jervisite (NaScSi2O6): calculated and measured properties

### Volume
| source | value | notes |
|---|---|---|
| MACE-MPA-0 (machine-learned potential) | 11.85 Å³/atom | calculated |
| PBE | 11.69 Å³/atom | calculated |
| HSE06 | 11.47 Å³/atom | calculated |
| the RPA on the volume (on PBEsol's orbitals) | 11.41 Å³/atom | calculated |
| PBEsol | 11.43 Å³/atom | calculated |
| r2SCAN | 11.4 Å³/atom | calculated |
| measured | 11.38 Å³/atom | 298 K, diffraction |
| measured | 11.38 Å³/atom | diffraction |
| measured | 11.38 Å³/atom | diffraction |